Computed values

formula & space group & case & functional & remark & result & experiment \\
\hline
SrCaHf2O6 & P4/mmm & - & DFT (PBE) & - & theoretical minimum vertical band gap 4.057 eV & - \\
rutile GeO2 & P42/mnm & +0.8% uniaxial strain along [100] & HSE06@PBE & - & theoretical band gap 2.94 eV & unstrained GeO2 (rutile, P42/mnm): band gap = 4.68 eV (10 K, optical absorption) \\
HgMgSeTe & R3m & [1$\bar{1}$00] axis strained uniaxially by -4.5% & DFT (PBEsol) & without LO-TO splitting & maximum zone-center phonon frequency (no LO-TO splitting) 257 cm-1 & - \\
WP2 & C2/m & -1% biaxial strain in the (001) plane & WC & - & D(E) averaged from about 0.2 eV below to about 0.2 eV above E$_F$ 0.269 states/eV per atom & - \\
O3-ScNaO$_2$ & - & (0001) biaxial strain, ε = +4.5% & DFT (PBEsol) & - & cell volume per atom 12.4 Å^3/atom & unstrained ScNaO2 (R-3m): volume = 11.77 Å³/atom (diffraction) \\
SnZnCSe & I2$_1$2$_1$2$_1$ & [010] axis strained uniaxially by +0.75% & r2SCAN+D3(BJ) & - & theoretical minimum vertical band gap 0.385 eV & - \\
Sr$_3$CrN$_3$ (strontium chromium nitride) & P6$_3$/m & at 5 gigapascals & vdW-DF-cx & - & cell volume per atom 17.8 Å^3/atom & - \\
Ti-Mn compound Ti$_3$Mn & Pm$\bar{3}$m & - & SevenNet-0 (machine-learned potential) & without LO-TO splitting & maximum zone-center phonon frequency (no LO-TO splitting) 190 cm-1 & - \\
Ag3CuBr4 & R-3m & - & GFN1-xTB (tight binding) & - & wavenumber of the lowest-lying optical phonon at the Brillouin zone centre (negative if imaginary) 36.84 cm-1 & - \\
ordered Sc$_{0.6}$Ga$_{0.4}$N & I4/mmm & - & PET-OMAD-S (machine-learned potential) & - & wavenumber of the lowest-lying optical phonon at the Brillouin zone centre (negative if imaginary) 84.84 cm-1 & - \\
NaSb$_2$ (sodium antimonide) & Fd$\bar{3}$m & - & SevenNet-0 (machine-learned potential) & - & elastic tensor component C$_{11}$ 32.81 GPa; elastic tensor component C$_{12}$ 35.30 GPa; elastic tensor component C$_{44}$ -15.96 GPa & - \\
Sn4SiGeAs8 & Pm & - & DFT (PBE) & - & cell volume per atom 29.6 Å^3/atom & - \\